When zinc-blende MgSe (+1.5% (001) biaxial strain) is calculated with DFT (r2SCAN), the energy relative to the unstrained cell is 1.655 meV/atom and the mean in-plane stress, positive in tension is 0.659 GPa.

We ran DFT (PBEsol) on MgHgTe2 [I-42d] and found that its formation energy is -0.47 eV/atom.

When AsSeCl [No. 12] is calculated with DFT-LDA, the volume is 23.2 Å³/atom.

We ran DFT (r2SCAN) on monoclinic NiWO₄ (+3% (100) biaxial strain) (remark: not the ground state) and found that its largest spin moment on one atom is 1.688 μB, its energy relative to the unstrained cell is 17.08 meV/atom and its mean in-plane stress, positive in tension is 8.504 GPa. Measurements on unstrained NiWO4 (P2/c) find an ordered moment of 2.25 μB (single crystal, for Ni, single-crystal neutron diffraction).

When BaYAgSe₃ [No. 63] is calculated with DFT (PBEsol), the volume is 25.9 Å³/atom. As measured, it has a volume of 26.36 Å³/atom (diffraction).

We ran SCAN on Pd₉AlSn₂ [No. 164] (remark: doubtful: it includes the strain energy of another functional's geometry) and found that its energy of mixing from Pd3Sn and Pd3Al in the Pm-3m structure is 13.21 meV/atom.

We ran HISS on LaTiPt₂Ga [No. 119] and found that its lowest optical phonon at the zone centre (negative if imaginary) is 89.89 cm⁻¹.

We ran PBEsol+DMFT on Sc₂Co₃Ga [No. 166] and found that its largest lasting moment of a d shell in the paramagnet is 0.292 μB, its largest instantaneous moment of a d shell is 1.451 μB and its mass enhancement of the quasiparticles is 1.418.

When Ga2SSe2 [Imm2] is calculated with DFT (r2SCAN), the mean electron effective mass is 0.20 m_e.

We ran M06-SX on CdI2-type NiO₂ (-1.6% axial strain in the [1-100] direction) and found that its calculated smallest direct gap is 3.368 eV.

We ran DFT (PBEsol) on BaLu₂O₃ [No. 164] and found that its density of states within about 0.2 eV of the Fermi level is 0.367 states/eV per atom, its shear modulus (Hill average) is 74.60 GPa, its Young's modulus (Hill average) is 181.2 GPa, its elastic constant C11 is 199.8 GPa, its elastic constant C12 is 47.18 GPa and its elastic constant C13 is 67.35 GPa.

When NbO [No. 221] (external pressure of 5 GPa) is calculated with PBEsol+DMFT, the largest lasting moment of a d shell in the paramagnet is 0.087 μB, the largest instantaneous moment of a d shell is 1.580 μB and the mass enhancement of the quasiparticles is 1.121.

We ran hybrid DFT (HSE06) on Pb₂SnS₂Te [No. 164] (external pressure of 4 GPa) and found that its calculated smallest direct gap is 0.308 eV.

When ZrTa₂Al₄ [No. 139] is calculated with DFT (PBEsol), the volume is 17.2 Å³/atom.

When CoB [No. 194] is calculated with PBEsol+SOC, the density of states within about 0.2 eV of the Fermi level is 0.202 states/eV per atom.

We ran DFT (r2SCAN) on In₄GaSb₅ [No. 82] and found that its lowest optical phonon at the zone centre (negative if imaginary) is 53.04 cm⁻¹, its mean lattice thermal conductivity at 300 K is 11.75 W/(m K), its lattice thermal conductivity across the c axis at 300 K is 11.89 W/(m K), its lattice thermal conductivity along the c axis at 300 K is 11.45 W/(m K) and its mean lattice thermal conductivity at 300 K with a single isotope of each element is 11.80 W/(m K).